r2SCAN+rVV10 predicts that Li3VSe4 (P-43m) has a lattice thermal conductivity along a at 300 K by the Boltzmann equation in r2SCAN of 1.00 W/(m K), a lattice thermal conductivity along b at 300 K by the Boltzmann equation in r2SCAN of 1.00 W/(m K), a lattice thermal conductivity along c at 300 K by the Boltzmann equation in r2SCAN of 1.00 W/(m K), a free path beyond which half of the heat is carried at 300 K by the Boltzmann equation in r2SCAN of 12.8 nm, a mean lattice thermal conductivity with one isotope of each element at 300 K by the Boltzmann equation in r2SCAN of 1.01 W/(m K) and a share of the heat-carrying phonons' scattering that is by four-phonon collisions at 300 K by the Boltzmann equation in r2SCAN of 48.0 %. DFT-r2SCAN predicts that cadmium zinc oxide (CdZn$_2$O$_3$) (Cc) has a lattice thermal conductivity along a at 300 K by the Boltzmann equation in r2SCAN of 10.94 W/(m K), a lattice thermal conductivity along b at 300 K by the Boltzmann equation in r2SCAN of 9.17 W/(m K), a lattice thermal conductivity along c at 300 K by the Boltzmann equation in r2SCAN of 10.52 W/(m K), a free path beyond which half of the heat is carried at 300 K by the Boltzmann equation in r2SCAN of 57.1 nm, a mean lattice thermal conductivity with one isotope of each element at 300 K by the Boltzmann equation in r2SCAN of 10.56 W/(m K) and a share of the heat-carrying phonons' scattering that is by four-phonon collisions at 300 K by the Boltzmann equation in r2SCAN of 12.0 %. DFT-r2SCAN gives magnesium zinc sulfide (Mg$_3$ZnS$_4$) (P$\bar{4}$3m) a lattice thermal conductivity along a at 300 K by the Boltzmann equation in r2SCAN of 17.72 W/(m K), a lattice thermal conductivity along b at 300 K by the Boltzmann equation in r2SCAN of 17.72 W/(m K), a lattice thermal conductivity along c at 300 K by the Boltzmann equation in r2SCAN of 17.72 W/(m K), a free path beyond which half of the heat is carried at 300 K by the Boltzmann equation in r2SCAN of 70.3 nm, a mean lattice thermal conductivity with one isotope of each element at 300 K by the Boltzmann equation in r2SCAN of 18.65 W/(m K) and a share of the heat-carrying phonons' scattering that is by four-phonon collisions at 300 K by the Boltzmann equation in r2SCAN of 9.0 %. DFT-r2SCAN predicts that silver tantalum sulfide (Ag$_3$TaS$_4$) (P$\bar{4}$3m) has a lattice thermal conductivity along a at 300 K by the Boltzmann equation in r2SCAN of 2.11 W/(m K), a lattice thermal conductivity along b at 300 K by the Boltzmann equation in r2SCAN of 2.11 W/(m K), a lattice thermal conductivity along c at 300 K by the Boltzmann equation in r2SCAN of 2.11 W/(m K), a free path beyond which half of the heat is carried at 300 K by the Boltzmann equation in r2SCAN of 80.4 nm, a mean lattice thermal conductivity with one isotope of each element at 300 K by the Boltzmann equation in r2SCAN of 2.12 W/(m K) and a share of the heat-carrying phonons' scattering that is by four-phonon collisions at 300 K by the Boltzmann equation in r2SCAN of 37.1 %. DFT-r2SCAN gives yttrium gallium sulfide (Y$_3$GaS$_6$) (R3) a lattice thermal conductivity along a at 300 K by the Boltzmann equation in r2SCAN of 1.37 W/(m K), a lattice thermal conductivity along b at 300 K by the Boltzmann equation in r2SCAN of 1.37 W/(m K), a lattice thermal conductivity along c at 300 K by the Boltzmann equation in r2SCAN of 1.44 W/(m K), a free path beyond which half of the heat is carried at 300 K by the Boltzmann equation in r2SCAN of 16.9 nm, a mean lattice thermal conductivity with one isotope of each element at 300 K by the Boltzmann equation in r2SCAN of 1.40 W/(m K) and a share of the heat-carrying phonons' scattering that is by four-phonon collisions at 300 K by the Boltzmann equation in r2SCAN of 13.0 %. DFT-r2SCAN predicts that Rb2HgSnTe4 (I-42m, #121) has a lattice thermal conductivity along a at 300 K by the Boltzmann equation in r2SCAN of 0.39 W/(m K), a lattice thermal conductivity along b at 300 K by the Boltzmann equation in r2SCAN of 0.39 W/(m K), a lattice thermal conductivity along c at 300 K by the Boltzmann equation in r2SCAN of 0.83 W/(m K), a free path beyond which half of the heat is carried at 300 K by the Boltzmann equation in r2SCAN of 12.9 nm, a mean lattice thermal conductivity with one isotope of each element at 300 K by the Boltzmann equation in r2SCAN of 0.54 W/(m K) and a share of the heat-carrying phonons' scattering that is by four-phonon collisions at 300 K by the Boltzmann equation in r2SCAN of 13.1 %. r2SCAN+rVV10 gives ScSb$_3$Te$_6$ (R$\bar{3}$m) a lattice thermal conductivity along a at 300 K by the Boltzmann equation in r2SCAN of 1.91 W/(m K), a lattice thermal conductivity along b at 300 K by the Boltzmann equation in r2SCAN of 1.91 W/(m K), a lattice thermal conductivity along c at 300 K by the Boltzmann equation in r2SCAN of 0.63 W/(m K), a free path beyond which half of the heat is carried at 300 K by the Boltzmann equation in r2SCAN of 34.3 nm, a mean lattice thermal conductivity with one isotope of each element at 300 K by the Boltzmann equation in r2SCAN of 1.49 W/(m K) and a share of the heat-carrying phonons' scattering that is by four-phonon collisions at 300 K by the Boltzmann equation in r2SCAN of 6.9 %. DFT-r2SCAN predicts that CaZnF4 (I41/a) has a lattice thermal conductivity along a at 300 K by the Boltzmann equation in r2SCAN of 2.34 W/(m K), a lattice thermal conductivity along b at 300 K by the Boltzmann equation in r2SCAN of 2.34 W/(m K), a lattice thermal conductivity along c at 300 K by the Boltzmann equation in r2SCAN of 1.71 W/(m K), a free path beyond which half of the heat is carried at 300 K by the Boltzmann equation in r2SCAN of 3.6 nm, a mean lattice thermal conductivity with one isotope of each element at 300 K by the Boltzmann equation in r2SCAN of 2.14 W/(m K) and a share of the heat-carrying phonons' scattering that is by four-phonon collisions at 300 K by the Boltzmann equation in r2SCAN of 21.3 %. r2SCAN+rVV10 gives Bi$_2$SbTe$_3$ (P$\bar{3}$m1) (remark: without scattering by electrons; metallic, and in good metals electrons carry most of the heat; the lattice part leaves out scattering by electrons, so may be too high) a lattice thermal conductivity along a at 300 K by the Boltzmann equation in r2SCAN of 2.17 W/(m K), a lattice thermal conductivity along b at 300 K by the Boltzmann equation in r2SCAN of 2.17 W/(m K), a lattice thermal conductivity along c at 300 K by the Boltzmann equation in r2SCAN of 0.46 W/(m K), a mean lattice thermal conductivity with one isotope of each element at 300 K by the Boltzmann equation in r2SCAN of 1.61 W/(m K) and a lattice thermal conductivity in its best direction at 300 K by the Boltzmann equation in r2SCAN of 2.17 W/(m K). DFT-r2SCAN gives scandium iridium oxide (Sc$_3$IrO$_6$) (R$\bar{3}$) a lattice thermal conductivity along a at 300 K by the Boltzmann equation in r2SCAN of 11.64 W/(m K), a lattice thermal conductivity along b at 300 K by the Boltzmann equation in r2SCAN of 11.64 W/(m K), a lattice thermal conductivity along c at 300 K by the Boltzmann equation in r2SCAN of 11.46 W/(m K), a free path beyond which half of the heat is carried at 300 K by the Boltzmann equation in r2SCAN of 67.8 nm, a mean lattice thermal conductivity with one isotope of each element at 300 K by the Boltzmann equation in r2SCAN of 11.60 W/(m K) and a share of the heat-carrying phonons' scattering that is by four-phonon collisions at 300 K by the Boltzmann equation in r2SCAN of 2.4 %. DFT-r2SCAN predicts that CaMg$_3$(CO$_3$)$_4$ (R32) has a lattice thermal conductivity along a at 300 K by the Boltzmann equation in r2SCAN of 2.90 W/(m K), a lattice thermal conductivity along b at 300 K by the Boltzmann equation in r2SCAN of 2.90 W/(m K), a lattice thermal conductivity along c at 300 K by the Boltzmann equation in r2SCAN of 3.29 W/(m K), a free path beyond which half of the heat is carried at 300 K by the Boltzmann equation in r2SCAN of 5.1 nm, a mean lattice thermal conductivity with one isotope of each element at 300 K by the Boltzmann equation in r2SCAN of 3.06 W/(m K) and a share of the heat-carrying phonons' scattering that is by four-phonon collisions at 300 K by the Boltzmann equation in r2SCAN of 37.6 %. r2SCAN+rVV10 predicts that chalcopyrite ZnSiP2 (I-42d) has a lattice thermal conductivity along a at 300 K by the Boltzmann equation in r2SCAN of 28.83 W/(m K), a lattice thermal conductivity along b at 300 K by the Boltzmann equation in r2SCAN of 28.83 W/(m K), a lattice thermal conductivity along c at 300 K by the Boltzmann equation in r2SCAN of 28.71 W/(m K), a free path beyond which half of the heat is carried at 300 K by the Boltzmann equation in r2SCAN of 532.3 nm, a mean lattice thermal conductivity with one isotope of each element at 300 K by the Boltzmann equation in r2SCAN of 29.84 W/(m K) and a share of the heat-carrying phonons' scattering that is by four-phonon collisions at 300 K by the Boltzmann equation in r2SCAN of 5.8 %. DFT-r2SCAN predicts that lanthanum gadolinium oxide (LaGdO$_2$) (R$\bar{3}$m) (remark: without scattering by electrons or spins; metallic, and in good metals electrons carry most of the heat; the lattice part leaves out scattering by electrons, so may be too high) has a lattice thermal conductivity along a at 300 K by the Boltzmann equation in r2SCAN of 31.67 W/(m K), a lattice thermal conductivity along b at 300 K by the Boltzmann equation in r2SCAN of 31.67 W/(m K), a lattice thermal conductivity along c at 300 K by the Boltzmann equation in r2SCAN of 21.22 W/(m K), a mean lattice thermal conductivity with one isotope of each element at 300 K by the Boltzmann equation in r2SCAN of 30.44 W/(m K) and a lattice thermal conductivity in its best direction at 300 K by the Boltzmann equation in r2SCAN of 31.67 W/(m K). DFT-r2SCAN gives calcium magnesium sulfide (CaMgS$_2$) (R$\bar{3}$m) a lattice thermal conductivity along a at 300 K by the Boltzmann equation in r2SCAN of 8.93 W/(m K), a lattice thermal conductivity along b at 300 K by the Boltzmann equation in r2SCAN of 8.93 W/(m K), a lattice thermal conductivity along c at 300 K by the Boltzmann equation in r2SCAN of 10.47 W/(m K), a free path beyond which half of the heat is carried at 300 K by the Boltzmann equation in r2SCAN of 15.0 nm, a mean lattice thermal conductivity with one isotope of each element at 300 K by the Boltzmann equation in r2SCAN of 9.81 W/(m K) and a share of the heat-carrying phonons' scattering that is by four-phonon collisions in r2SCAN at 300 K of 18.3 %. Experimentally, Ga2Te3 (sphalerite, F-43m) has a thermal conductivity of 1.4 W/(m K) (approximate). Experimentally, Ga2Te3 (α, F-43m) has a thermal conductivity of 0.47 W/(m K) (300 K). DFT-r2SCAN gives Ga$_2$Te$_3$ (digallium tritelluride) (Cc) a lattice thermal conductivity along a at 300 K by the Boltzmann equation in r2SCAN of 3.51 W/(m K), a lattice thermal conductivity along b at 300 K by the Boltzmann equation in r2SCAN of 2.68 W/(m K), a lattice thermal conductivity along c at 300 K by the Boltzmann equation in r2SCAN of 3.74 W/(m K), a free path beyond which half of the heat is carried at 300 K by the Boltzmann equation in r2SCAN of 78.1 nm, a mean lattice thermal conductivity with one isotope of each element at 300 K by the Boltzmann equation in r2SCAN of 3.31 W/(m K) and a share of the heat-carrying phonons' scattering that is by four-phonon collisions at 300 K by the Boltzmann equation in r2SCAN of 11.5 %. DFT-r2SCAN gives Sc$_2$GeP (Cmcm) (remark: without scattering by electrons; metallic, and in good metals electrons carry most of the heat; the lattice part leaves out scattering by electrons, so may be too high) a lattice thermal conductivity along a at 300 K by the Boltzmann equation in r2SCAN of 18.10 W/(m K), a lattice thermal conductivity along b at 300 K by the Boltzmann equation in r2SCAN of 6.04 W/(m K), a lattice thermal conductivity along c at 300 K by the Boltzmann equation in r2SCAN of 18.28 W/(m K), a mean lattice thermal conductivity with one isotope of each element at 300 K by the Boltzmann equation in r2SCAN of 14.74 W/(m K) and a lattice thermal conductivity in its best direction at 300 K by the Boltzmann equation in r2SCAN of 18.28 W/(m K). r2SCAN+rVV10 gives NaCl-type barium polonide a lattice thermal conductivity along a at 300 K by the Boltzmann equation in r2SCAN of 6.48 W/(m K), a lattice thermal conductivity along b at 300 K by the Boltzmann equation in r2SCAN of 6.48 W/(m K), a lattice thermal conductivity along c at 300 K by the Boltzmann equation in r2SCAN of 6.48 W/(m K), a free path beyond which half of the heat is carried at 300 K by the Boltzmann equation in r2SCAN of 32.9 nm, a mean lattice thermal conductivity with one isotope of each element at 300 K by the Boltzmann equation in r2SCAN of 6.49 W/(m K) and a share of the heat-carrying phonons' scattering that is by four-phonon collisions at 300 K by the Boltzmann equation in r2SCAN of 16.6 %. DFT-r2SCAN predicts that silver copper gallium selenide (AgCuGa$_2$Se$_4$) (I$\bar{4}$) has a lattice thermal conductivity along a at 300 K by the Boltzmann equation in r2SCAN of 2.20 W/(m K), a lattice thermal conductivity along b at 300 K by the Boltzmann equation in r2SCAN of 2.20 W/(m K), a lattice thermal conductivity along c at 300 K by the Boltzmann equation in r2SCAN of 2.04 W/(m K), a free path beyond which half of the heat is carried at 300 K by the Boltzmann equation in r2SCAN of 75.4 nm, a mean lattice thermal conductivity with one isotope of each element at 300 K by the Boltzmann equation in r2SCAN of 2.16 W/(m K) and a share of the heat-carrying phonons' scattering that is by four-phonon collisions at 300 K by the Boltzmann equation in r2SCAN of 20.0 %. As measured, AlAs (F-43m) has a thermal conductivity of 91 W/(m K) (300 K, handbook value). DFT-r2SCAN predicts that B3 aluminium arsenide has a lattice thermal conductivity along a at 300 K by the Boltzmann equation in r2SCAN of 101.92 W/(m K), a lattice thermal conductivity along b at 300 K by the Boltzmann equation in r2SCAN of 101.92 W/(m K), a lattice thermal conductivity along c at 300 K by the Boltzmann equation in r2SCAN of 101.92 W/(m K), a free path beyond which half of the heat is carried at 300 K by the Boltzmann equation in r2SCAN of 415.0 nm, a mean lattice thermal conductivity with one isotope of each element at 300 K by the Boltzmann equation in r2SCAN of 101.92 W/(m K) and a share of the heat-carrying phonons' scattering that is by four-phonon collisions at 300 K by the Boltzmann equation in r2SCAN of 18.0 %. Experiment gives ZnS (phase not stated) a thermal conductivity of 27 W/(m K) (grade ZnS(m)). Experiment gives ZnS (wurtzite, P63mc) a thermal conductivity of 27 W/(m K) (in the basal plane). DFT-r2SCAN predicts that 2H-zinc(II) sulfide has a lattice thermal conductivity along a at 300 K by the Boltzmann equation in r2SCAN of 36.53 W/(m K), a lattice thermal conductivity along b at 300 K by the Boltzmann equation in r2SCAN of 36.53 W/(m K), a lattice thermal conductivity along c at 300 K by the Boltzmann equation in r2SCAN of 37.89 W/(m K), a free path beyond which half of the heat is carried at 300 K by the Boltzmann equation in r2SCAN of 394.7 nm, a mean lattice thermal conductivity with one isotope of each element at 300 K by the Boltzmann equation in r2SCAN of 40.60 W/(m K) and a share of the heat-carrying phonons' scattering that is by four-phonon collisions in r2SCAN at 300 K of 20.4 %. r2SCAN+D4 predicts that HfSeS (P3m1) has a lattice thermal conductivity along a at 300 K by the Boltzmann equation in r2SCAN of 14.41 W/(m K), a lattice thermal conductivity along b at 300 K by the Boltzmann equation in r2SCAN of 14.41 W/(m K), a lattice thermal conductivity along c at 300 K by the Boltzmann equation in r2SCAN of 1.70 W/(m K), a share of the heat-carrying phonons' scattering that is by four-phonon collisions at 300 K by the Boltzmann equation in r2SCAN of 7.2 %, a free path beyond which half of the heat is carried at 300 K by the Boltzmann equation in r2SCAN of 70.5 nm and a mean lattice thermal conductivity with one isotope of each element at 300 K by the Boltzmann equation in r2SCAN of 10.25 W/(m K). DFT-r2SCAN predicts that RbLaS2 (R-3m, #166) has a lattice thermal conductivity along a at 300 K by the Boltzmann equation in r2SCAN of 3.64 W/(m K), a lattice thermal conductivity along b at 300 K by the Boltzmann equation in r2SCAN of 3.64 W/(m K), a lattice thermal conductivity along c at 300 K by the Boltzmann equation in r2SCAN of 2.01 W/(m K), a free path beyond which half of the heat is carried at 300 K by the Boltzmann equation in r2SCAN of 22.1 nm and a share of the heat-carrying phonons' scattering that is by four-phonon collisions at 300 K by the Boltzmann equation in r2SCAN of 10.4 %. DFT-r2SCAN gives Mg$_2$Ge$_2$As$_3$P (C2) a lattice thermal conductivity along a at 300 K by the Boltzmann equation in r2SCAN of 15.20 W/(m K), a lattice thermal conductivity along b at 300 K by the Boltzmann equation in r2SCAN of 13.91 W/(m K), a lattice thermal conductivity along c at 300 K by the Boltzmann equation in r2SCAN of 13.59 W/(m K), a free path beyond which half of the heat is carried at 300 K by the Boltzmann equation in r2SCAN of 175.6 nm, a mean lattice thermal conductivity with one isotope of each element at 300 K by the Boltzmann equation in r2SCAN of 14.59 W/(m K) and a share of the heat-carrying phonons' scattering that is by four-phonon collisions in r2SCAN at 300 K of 7.5 %. r2SCAN+rVV10 gives Si$_2$TeSe$_2$ (Cc) a lattice thermal conductivity along a at 300 K by the Boltzmann equation in r2SCAN of 0.64 W/(m K), a lattice thermal conductivity along b at 300 K by the Boltzmann equation in r2SCAN of 0.72 W/(m K), a lattice thermal conductivity along c at 300 K by the Boltzmann equation in r2SCAN of 0.74 W/(m K), a free path beyond which half of the heat is carried at 300 K by the Boltzmann equation in r2SCAN of 16.1 nm, a mean lattice thermal conductivity with one isotope of each element at 300 K by the Boltzmann equation in r2SCAN of 0.70 W/(m K) and a share of the heat-carrying phonons' scattering that is by four-phonon collisions at 300 K by the Boltzmann equation in r2SCAN of 18.6 %. DFT-r2SCAN predicts that NaSr4B3N6 (Im-3m) has a lattice thermal conductivity along a at 300 K by the Boltzmann equation in r2SCAN of 3.87 W/(m K), a lattice thermal conductivity along b at 300 K by the Boltzmann equation in r2SCAN of 3.87 W/(m K), a lattice thermal conductivity along c at 300 K by the Boltzmann equation in r2SCAN of 3.87 W/(m K), a free path beyond which half of the heat is carried at 300 K by the Boltzmann equation in r2SCAN of 16.1 nm, a mean lattice thermal conductivity with one isotope of each element at 300 K by the Boltzmann equation in r2SCAN of 3.89 W/(m K) and a share of the heat-carrying phonons' scattering that is by four-phonon collisions at 300 K by the Boltzmann equation in r2SCAN of 11.5 %. DFT-r2SCAN gives gallium bismuth arsenide (Ga$_8$BiAs$_7$) (F$\bar{4}$3m) a lattice thermal conductivity along a at 300 K by the Boltzmann equation in r2SCAN of 18.41 W/(m K), a lattice thermal conductivity along b at 300 K by the Boltzmann equation in r2SCAN of 18.41 W/(m K), a lattice thermal conductivity along c at 300 K by the Boltzmann equation in r2SCAN of 18.41 W/(m K), a free path beyond which half of the heat is carried at 300 K by the Boltzmann equation in r2SCAN of 112.7 nm, a mean lattice thermal conductivity with one isotope of each element at 300 K by the Boltzmann equation in r2SCAN of 18.65 W/(m K) and a share of the heat-carrying phonons' scattering that is by four-phonon collisions in r2SCAN at 300 K of 9.4 %. r2SCAN+rVV10 gives MgCd3Te4 (Amm2) a lattice thermal conductivity along a at 300 K by the Boltzmann equation in r2SCAN of 4.15 W/(m K), a lattice thermal conductivity along b at 300 K by the Boltzmann equation in r2SCAN of 3.69 W/(m K), a lattice thermal conductivity along c at 300 K by the Boltzmann equation in r2SCAN of 3.93 W/(m K), a free path beyond which half of the heat is carried at 300 K by the Boltzmann equation in r2SCAN of 106.5 nm, a mean lattice thermal conductivity with one isotope of each element at 300 K by the Boltzmann equation in r2SCAN of 3.97 W/(m K) and a share of the heat-carrying phonons' scattering that is by four-phonon collisions at 300 K by the Boltzmann equation in r2SCAN of 31.0 %. DFT-r2SCAN predicts that BiNbO4 (P-1) has a lattice thermal conductivity along a at 300 K by the Boltzmann equation in r2SCAN of 2.01 W/(m K), a lattice thermal conductivity along b at 300 K by the Boltzmann equation in r2SCAN of 1.91 W/(m K), a lattice thermal conductivity along c at 300 K by the Boltzmann equation in r2SCAN of 1.72 W/(m K), a free path beyond which half of the heat is carried at 300 K by the Boltzmann equation in r2SCAN of 12.9 nm, a mean lattice thermal conductivity with one isotope of each element at 300 K by the Boltzmann equation in r2SCAN of 1.87 W/(m K) and a share of the heat-carrying phonons' scattering that is by four-phonon collisions at 300 K by the Boltzmann equation in r2SCAN of 12.5 %. DFT-r2SCAN predicts that barium lanthanum platinum oxide (BaLa$_2$PtO$_5$) (P4/mbm) has a lattice thermal conductivity along a at 300 K by the Boltzmann equation in r2SCAN of 2.46 W/(m K), a lattice thermal conductivity along b at 300 K by the Boltzmann equation in r2SCAN of 2.46 W/(m K), a lattice thermal conductivity along c at 300 K by the Boltzmann equation in r2SCAN of 2.76 W/(m K), a free path beyond which half of the heat is carried at 300 K by the Boltzmann equation in r2SCAN of 7.1 nm, a mean lattice thermal conductivity with one isotope of each element at 300 K by the Boltzmann equation in r2SCAN of 2.57 W/(m K) and a share of the heat-carrying phonons' scattering that is by four-phonon collisions at 300 K by the Boltzmann equation in r2SCAN of 12.2 %. DFT-r2SCAN gives Zn$_2$SiO$_5$ (Imm2) a lattice thermal conductivity along a at 300 K by the Boltzmann equation in r2SCAN of 7.18 W/(m K), a lattice thermal conductivity along b at 300 K by the Boltzmann equation in r2SCAN of 5.82 W/(m K), a lattice thermal conductivity along c at 300 K by the Boltzmann equation in r2SCAN of 7.49 W/(m K), a free path beyond which half of the heat is carried at 300 K by the Boltzmann equation in r2SCAN of 88.7 nm, a mean lattice thermal conductivity with one isotope of each element at 300 K by the Boltzmann equation in r2SCAN of 6.90 W/(m K) and a share of the heat-carrying phonons' scattering that is by four-phonon collisions at 300 K by the Boltzmann equation in r2SCAN of 18.0 %. DFT-r2SCAN predicts that CaGe$_2$O$_5$ (Pbam) has a lattice thermal conductivity along a at 300 K by the Boltzmann equation in r2SCAN of 7.74 W/(m K), a lattice thermal conductivity along b at 300 K by the Boltzmann equation in r2SCAN of 11.56 W/(m K), a lattice thermal conductivity along c at 300 K by the Boltzmann equation in r2SCAN of 11.97 W/(m K), a free path beyond which half of the heat is carried at 300 K by the Boltzmann equation in r2SCAN of 63.3 nm, a mean lattice thermal conductivity with one isotope of each element at 300 K by the Boltzmann equation in r2SCAN of 10.59 W/(m K) and a share of the heat-carrying phonons' scattering that is by four-phonon collisions at 300 K by the Boltzmann equation in r2SCAN of 3.2 %. DFT-r2SCAN gives spinel magnesium thiochromite (remark: without scattering by spins) a lattice thermal conductivity along a at 300 K by the Boltzmann equation in r2SCAN of 20.85 W/(m K), a lattice thermal conductivity along b at 300 K by the Boltzmann equation in r2SCAN of 20.85 W/(m K), a lattice thermal conductivity along c at 300 K by the Boltzmann equation in r2SCAN of 20.85 W/(m K), a mean lattice thermal conductivity with one isotope of each element at 300 K by the Boltzmann equation in r2SCAN of 21.26 W/(m K) and a lattice thermal conductivity in its best direction at 300 K by the Boltzmann equation in r2SCAN of 20.85 W/(m K).